Calculated properties

| Compound | Space group | System | experiment | Theory | Result |
|---|---|---|---|---|---|
| quartz-type GeO2 | - | - | C11 = 68.1 GPa (single crystal, Brillouin scattering), C12 = 25.1 GPa (single crystal, Brillouin scattering), C13 = 32 GPa (single crystal, Brillouin scattering); GeO2 (amorphous): Young's modulus = 43.1 GPa; GeO2 (amorphous, vitreous): shear modulus = 18.1 GPa (298 K) | WC | G_VRH 19.99 GPa; Young's modulus E in the Hill approximation 51.68 GPa; elastic stiffness coefficient c11 55.20 GPa; elastic stiffness coefficient c12 28.48 GPa; elastic stiffness coefficient c13 27.25 GPa |
| SrAg2AlSe4 | I222 | - | - | PET-OMat-S (machine-learned potential) | G_VRH 16.39 GPa; Young's modulus E in the Hill approximation 43.59 GPa; Hill-averaged Poisson ratio 0.330; longitudinal sound speed in the polycrystalline material 3.490 km/s; vt (polycrystal) 1.758 km/s; Debye temperature (elastic) 199.9 K |
| LaLuAl2O6 | P-3m1 | - | - | MACE-MPA-0 (machine-learned potential) | G_VRH 60.21 GPa; Young's modulus E in the Hill approximation 159.4 GPa; elastic stiffness coefficient c11 182.2 GPa; elastic stiffness coefficient c12 113.5 GPa; elastic stiffness coefficient c13 136.3 GPa; elastic stiffness coefficient c33 257.2 GPa |
| Mg2Al2FeS6 | C2/m | - | - | PET-OMat-S (machine-learned potential) | G_VRH 45.50 GPa; Young's modulus E in the Hill approximation 113.8 GPa; Hill-averaged Poisson ratio 0.251; longitudinal sound speed in the polycrystalline material 6.861 km/s; vt (polycrystal) 3.956 km/s; Debye temperature (elastic) 497.0 K |
| Cs3Rb3Bi2 | P3m1 | - | - | PET-OMAD-S (machine-learned potential) | G_VRH 5.99 GPa; Young's modulus E in the Hill approximation 14.78 GPa; elastic stiffness coefficient c11 18.52 GPa; elastic stiffness coefficient c12 6.10 GPa; elastic stiffness coefficient c13 3.68 GPa; elastic stiffness coefficient c33 19.23 GPa |
| SnSe2 | R-3m | on the lattice of ZrSe2 | - | rev-vdW-DF2 | G_VRH 16.02 GPa; Young's modulus E in the Hill approximation 41.35 GPa; elastic stiffness coefficient c11 107.6 GPa; elastic stiffness coefficient c12 33.42 GPa; elastic stiffness coefficient c13 13.70 GPa; elastic stiffness coefficient c33 28.14 GPa |
| CdMg2ZnS4 | P3m1 | - | - | SevenNet-l3i5 (machine-learned potential) | G_VRH 19.21 GPa; Young's modulus E in the Hill approximation 51.84 GPa; elastic stiffness coefficient c11 83.71 GPa; elastic stiffness coefficient c12 46.08 GPa; elastic stiffness coefficient c13 40.10 GPa; elastic stiffness coefficient c33 96.19 GPa |
| InCrGaF6 | C2 | - | - | DFT-r2SCAN | G_VRH 11.30 GPa; Young's modulus E in the Hill approximation 30.37 GPa; highest spin moment of any atom 3.321 μ_B; Hill-averaged Poisson ratio 0.344; longitudinal sound speed in the polycrystalline material 3.490 km/s; vt (polycrystal) 1.702 km/s |